DFT results

Within vdW-DF-cx, AlGaS2Se (Cmc21, no. 36) (-1.6% biaxial strain in the (010) plane) is found to have a hole conductivity effective mass (directional harmonic mean) of 1.099 m_e.

Within HSE06+D3, SnSe2 (R-3m, no. 166) (+3% uniaxial strain along [11-20], other dimensions held) is found to have a calculated lowest direct band-gap energy E_dir of 1.412 eV, an energy difference ΔE with respect to the unstrained lattice of 7.382 meV per atom and a uniaxial stress (+ tensile, − compressive) of 2.827 GPa. Experimentally, unstrained SnSe2 (P-3m1) has a smallest direct gap of 1.62 eV (optical measurement).

CrFeH (Pmma, no. 51) (+1.5% biaxial strain in the (100) plane, other dimensions held) was studied in DFT-r2SCAN, where its average nearest-neighbor distance ⟨d_NN⟩ equals 1.824 Å, its minimum first-shell distance around Cr equals 1.878 Å and its d_max from Cr to its first coordination shell equals 1.878 Å.

Within vdW-DF3-opt2, TaV2Si6 (C222, no. 21) is found to have a volume of 13.4 Å3/atom.

Within DFT (LDA), Cu2MoSe4 (Ama2, no. 40) is found to have a density of states N(E) averaged over approximately E_F ± 0.4 eV of 0.525 states/eV per atom.

Within DFT (LDA), C14H20CuF12N2O2 (P2/c) (at 1.5 GPa) is found to have a volume of 8.1 Å3/atom. Measurements on C14H20CuF12N2O2 (P2/c) at ambient pressure find a volume of 10.31 Å³/atom (295 K, diffraction).

Within DFT-HSE06, Ta2MnPd9 (P4/mmm, no. 123) is found to have a net magnetic moment μ of 0.43 Bohr magnetons per atom.

Sc3In5 (Cmmm, no. 65) was studied in DFT-PBEsol, where its incompressibility equals 71 GPa.

Within MACE-MPA-0 (machine-learned potential), Nb2Ta5 (I4/mmm, no. 139) is found to have a volume of 18.3 Å3/atom.

ordered K0.5Na0.5SrCl3 (R3, no. 146) (+2.25% uniaxial strain along [11-20]) was studied in DFT-r2SCAN (remark: doubtful), where its hole conductivity effective mass (directional harmonic mean) equals 1.662 m_e.

Sn3SeTe2 (C2/c) (-1.6% biaxial strain in the (001) plane) was studied in DFT-PBEsol, where its energy difference ΔE with respect to the unstrained lattice equals 3.256 meV per atom and its average in-plane stress (tensile positive) equals -1.072 GPa.

Mo3VSe4Te4 (Pm, no. 6) (-4.5% uniaxial strain along [010], other dimensions held) was studied in r2SCAN+rVV10, where its average nearest-neighbor distance ⟨d_NN⟩ equals 2.560 Å, its minimum first-shell distance around Te equals 2.676 Å and its d_max from Te to its first coordination shell equals 2.731 Å.